Calculated properties

Within SevenNet-0+D3(BJ) (machine-learned potential), tin monocarbide (SnC) in P6₃mc, hexagonal is found to have an average volume per atom of 16.1 Å³/atom. lautite (CuAsS) (+2.25% biaxial strain in the (001) plane) was studied in MACE-MPA-0 (machine-learned potential), where its average volume per atom equals 20.4 Å³/atom. In experiments on unstrained CuAsS (Pnma), the volume is 19.37 Å³/atom (diffraction).